Simulation summary

GaCuPt2Sr [I-4m2] by r²SCAN → ε″ (interband, 3 eV) 12, ε″ (interband, 5 eV) 4.9
NbCu2SmSr2O8 [I4/mcm] by r²SCAN → μ_net without 4f moments 0.00 μB per formula unit
AlZnHf4 [C2/m] by r²SCAN → ε″ (interband, 3 eV) 17, ε″ (interband, 5 eV) 7.9
FeKGe2O6 [C2/c] by r²SCAN+U shifted to the HSE06 gap → n (λ = 589 nm, E at 4° to c) 1.84, n_b(589 nm) 1.90, index of refraction at 589 nm approximately perpendicular to the bc-plane 1.92
Zr2MnSe4 [C2/m] by r²SCAN → shear modulus μ 38.4 GPa, elastic modulus (E) 95.7 GPa, Poisson's ratio ν 0.25, calculated density 5.89 g/cm³, inverse volume compressibility 62.8 GPa, universal anisotropic index 0.31
UCs2Br2F4 [Immm] by r²SCAN+U → saturation magnetic polarisation J_s 0.087 T
C4H14N2O6P2Zn2 [P2_1/c] by r²SCAN+rVV10 → cell volume per atom 8.8 Å³ per atom [expt.: volume 9.36 Å³/atom (293 K, diffraction)]
Mg2ScCa [P4/mmm] by r²SCAN → unscreened Drude plasma frequency ħω_p 4.34 eV, lowest principal unscreened plasma frequency 3.75 eV, lowest-energy plasmon 10.67 eV, Q_LSP (−ε′/ε″) at 633 nm 0.20, solar absorptance of an opaque sample 39 %, daylight transmission at 10 nm thickness 34 %
Na2RbBS3 [Pmmn] by r²SCAN+rVV10 shifted to the HSE06 gap → direct absorption onset at α = 1 μm⁻¹ 4.34 eV, calculated onset–gap separation (E_onset − E_gap) 0.83 eV, direct absorption onset at α = 10 μm⁻¹ 4.58 eV, coefficient of direct absorption for 589 nm light 0.00 per μm, limiting efficiency of a 0.5-micrometre-thick solar cell based on the direct absorption spectrum 0.1 %
Cu2NiGeO4 [P2/m] by r²SCAN+U shifted to the HSE06 gap → calculated onset–gap separation (E_onset − E_gap) 0.98 eV, direct absorption onset at α = 10 μm⁻¹ 3.78 eV, coefficient of direct absorption for 589 nm light 0.00 per μm, limiting efficiency of a 0.5-micrometre-thick solar cell based on the direct absorption spectrum 3.0 %
Nb2V3Si [R-3m] by r²SCAN → mean interband ε″ (800–2500 nm) 51
ScNaGe2Cl8 [P-1] by r²SCAN with spin–orbit coupling → r2SCAN+SOC band gap 3.15 eV
ZnIr4La2Si3 [P-4m2] by r²SCAN → (ρλ)_max (worst transport axis) 21.6 ×10⁻¹⁶ Ω m²
Ir2ZrHfSb2 [Pm] by r²SCAN → calculated direct gap E_g^dir 1.66 eV, calculated band-gap energy (incl. SOC) 1.51 eV
Rb2MnF5 [P4/mmm] by GW (G0W0 from r²SCAN) → calculated bandgap 5.57 eV
CdF2·2H2O [C2/m] by r²SCAN+rVV10 → O–H nearest-neighbor distance 0.98 Å, H–F nearest-neighbor distance 1.68 Å, Cd–O nearest-neighbor distance 2.22 Å
HfCu2Au2 [R-3m] by r²SCAN → magnitude of e²qQ/h at the Cu site 2.51 MHz, highest Cu NQR frequency 1.25 MHz
ZnMgK2F6 [P4/mmm] by r²SCAN → main component V_zz of the EFG tensor at K 0.10 ×10²¹ V/m², EFG asymmetry parameter η at the K site 0.88, magnitude of e²qQ/h at the K site 0.146 MHz, highest K NQR frequency 0.082 MHz, main component V_zz of the EFG tensor at Mg 0.169 ×10²¹ V/m², EFG asymmetry parameter η at the Mg site 0.00
MgPt6Al5 [C2/m] by r²SCAN → density of states at the Fermi level with spin-orbit coupling 0.27 per eV per atom, E_coh (SOC) 5.18 eV per atom
MgRu2Sn [P4/mmm], 99Ru Mössbauer spectrum by r²SCAN → isomer shift at Ru nuclei with respect to a metallic Ru absorber -0.63 mm/s, e²qQ for Ru -0.08 mm/s, main component V_zz of the EFG tensor at Ru -1.07 ×10²¹ V/m², EFG asymmetry parameter η at the Ru site 0.36
Hf4BN2 [Cmcm] by r²SCAN → bulk elastic modulus 219 GPa
Sc2GaTe [Cmcm] by r²SCAN → formation energy per atom -1.02 eV per atom
Mn4ZrHf [R3m] by r²SCAN → saturation magnetic polarisation J_s 0.53 T, spin polarization at the Fermi level 23 %
NaLaN4H8 [Cc] by r²SCAN → main component V_zz of the EFG tensor at Na 0.93 ×10²¹ V/m², EFG asymmetry parameter η at the Na site 0.76, magnitude of e²qQ/h at the Na site 2.34 MHz, highest Na NQR frequency 1.28 MHz, main component V_zz of the EFG tensor at La -3.18 ×10²¹ V/m², EFG asymmetry parameter η at the La site 0.65
MgNi15Ge4 [P4/mmm] by r²SCAN → Ni–Ge nearest-neighbor distance 2.47 Å, Ni–Ni nearest-neighbor distance 2.48 Å, Mg–Ni nearest-neighbor distance 2.51 Å
CdK2I2Br2 [Ama2] by r²SCAN+rVV10 shifted to the HSE06 gap → n_a(589 nm) 1.91, n_b(589 nm) 1.84, c-axis refractive index at 589 nm 1.89
Zr4CNS2 [P-3m1] by r²SCAN → ε″ (interband, 3 eV) 10, ε″ (interband, 5 eV) 7.0
Cu3Au4Ga [Pmma] by r²SCAN → cell volume per atom 14.9 Å³ per atom
tetragonal mercuric oxide by r²SCAN → bulk elastic modulus 130 GPa [expt.: HgO (Pnma): bulk modulus 44 GPa (powder, high-pressure X-ray diffraction)]
Y8Sn3SbTe4 [R-3m] by r²SCAN+rVV10 → (ρλ)_max (worst transport axis) 47.2 ×10⁻¹⁶ Ω m²
SrBaH3Br [P3m1] by r²SCAN with spin–orbit coupling → valence-band spin splitting 0.00 meV, spin splitting Δ_CB 0.00 meV
Ga4AgSe7 [Pmn2_1] by r²SCAN+rVV10 → site-projected magnetic moment of Ag 0.03 Bohr magnetons